Computed values

At the r2SCAN+rVV10 level, NaB3O5 (Cm) shows a volume of 12.9 Å³/atom. Experimentally, NaB3O5 (P21/c) has a volume of 11.12 Å³/atom (diffraction).
According to vdW-DF3-opt2, KIrCdH6 (R3m) has a volume of 12.8 Å³/atom.
At the r2SCAN+rVV10 level, AgMgInTe3 (Cm) shows a volume of 33.5 Å³/atom.
According to r2SCAN+rVV10, CsBrF6 (R-3) has a volume of 17.0 Å³/atom. In the lab, it shows a volume of 17.48 Å³/atom (diffraction).
According to GGA-PBE, 1T-LiTiS2 (P-3m1) has a volume of 15.9 Å³/atom. As measured, LiTiS2 (P-3m1) has a volume of 16.03 Å³/atom (diffraction).
According to r²SCAN, ZnAu2Br4 (Ima2) has a volume of 31.7 Å³/atom.
At the r²SCAN level, hexagonal ZrO shows a volume of 12.9 Å³/atom. When ZrO (Fm-3m) is measured, the volume is 12.33 Å³/atom (diffraction).
According to GGA-PBE, Na2PdAg3 (R-3m) has a volume of 20.7 Å³/atom.